## 1T-tin diselenide (P-3m1, No. 164), 2D form, 3L
PBE+D3(BJ) results
calculated band gap: 0.65 eV
expt.: bulk SnSe2 (P-3m1): band gap = 1.2 eV (300 K, optical absorption)

## MoSi6W2 (Fmmm, No. 69), (001) surface plane, 13.6 Å slab
DFT-PBEsol results
calculated band gap: 0.00 eV

## AlBN2 (P-4m2)
GW (G0W0@PBE) results
calculated band gap: 4.57 eV

## wurtzite CuI (P63mc), (10-10) surface, 14.5 Å film
DFT-PBEsol results
calculated band gap: 1.44 eV
expt.: bulk CuI (F-43m): band gap = 3.0 eV

## Co3Se4 (C2/m)
DFT-PBEsol results
calculated band gap: 0.00 eV

## CoNiO4 (P2/m), sheet, 3 layers
DFT (LDA) results
calculated band gap: 0.00 eV

## aluminum nitride (AlN)
PBE0@PBE results
calculated band gap: 6.17 eV
expt.: band gap = 6.2 eV (wurtzite, 298 K)

## 2H-molybdenum ditelluride (P6_3/mmc, No. 194), 2D form, 1L
HSE06@PBE results
calculated band gap: 1.66 eV
expt.: MoTe2 (P63/mmc): optical gap = 1.1 eV (monolayer, direct)

## WC-type tantalum carbide, (11-20) surface plane, 7.6 Å slab
r2SCAN+SOC results
calculated band gap: 0.00 eV

## S2Ta3Te4, 2D form
DFT-r2SCAN results
calculated band gap: 0.00 eV

## boron nitride (BN), film, in (110) orientation,, thickness of about 9 Å, with substitution of the outermost B by Al
HSE06@PBE results
calculated band gap: 1.41 eV

## H2NiO2 (P-3m1), sheet, 4 layers
HSE03 results
calculated band gap: 2.83 eV
expt.: bulk H2NiO2 (P-3m1): band gap = 3.5 eV (powder, UV-Vis diffuse reflectance edge)